First-principles data

According to DFT (r2SCAN), MgSr₅S₆ in C2/m has an atomic volume of 26 Å^3/atom.

According to DFT (PBEsol), Ni₂Al₃ in Immm (biaxially strained by +1% in the (100) plane) has a calculated bandgap of 0.0 eV.

At the hybrid DFT (HSE06) level, ordered Rb₀.₆Na₀.₄I in Immm shows a calculated bandgap of 4.3 eV.

At the DFT (r2SCAN) level, Ni₅V in P6̄2m (remark: without LO-TO splitting) shows a highest phonon wavenumber at q = 0 (without LO–TO splitting) of 311 cm⁻¹.

According to DFT (PBEsol), LuScSe2O6F2 in Pm has a lowest optical-branch frequency at the BZ center (negative for an imaginary mode) of 53.72 cm⁻¹, an orientationally averaged electronic relative permittivity ε_r,∞ of 3.332 and a direction-averaged n(0) of 1.825.

According to r2SCAN+rVV10, Ni2AuGa in P4/mmm (-2.4% biaxial strain in the (001) plane) has an atomic volume of 13 Å^3/atom.

As measured, InP (F-43m) has a band gap of 1.35 eV (cubic (-43m)). At the DD-RSH-CAM level, zinc blende InP in F4̄3m shows a calculated bandgap of 1.4 eV.

At the HLE17 level, ordered ZnS₀.₈Se₀.₂ in I4̄ shows a hole effective mass m_h* harmonically averaged over directions of 0.482 m₀.

Experiment gives AlYSi (Cmcm) a volume of 19.57 Å³/atom (diffraction). At the DFT-LDA level, AlYSi in P6̄m2 shows an atomic volume of 19 Å^3/atom.

According to DFT (PBEsol), PdMoHf₄ in P4/mmm has an atomic volume of 19 Å^3/atom.

At the PBEsol+SOC level, Al₂InFe in I4/mmm shows a magnetic moment per atom of 0.1 μ_B/atom.

At the hybrid DFT (HSE06) level, ZnCd3S4 in I-42m (remark: doubtful: it includes the strain energy of another functional's geometry) shows a formation energy per atom of -0.8 eV/atom.

At the hybrid DFT (HSE06) level, InNb₃ in Cmmm shows a DOS near E_F (about ±0.2 eV) of 0.713 states/eV per atom.

According to DFT-LDA, CaZn4Te5 in I-4m2 has an atomic volume of 30 Å^3/atom.

According to DFT (r2SCAN), Cd5S3Te2 in I-4m2 (remark: without LO-TO splitting) has a highest phonon wavenumber at q = 0 (without LO–TO splitting) of 264 cm⁻¹.

According to PET-OMat-S (machine-learned potential), Ba4CuZn in P4/mmm has an elastic constant C44 of 7.00 GPa, a Poisson's ratio ν_H in the Hill approximation of 0.245, a longitudinal wave velocity of the polycrystalline aggregate of 2.417 km/s, a transverse wave speed c_T in a polycrystalline solid of 1.404 km/s and a Debye temperature derived from elastic moduli of 133.5 K.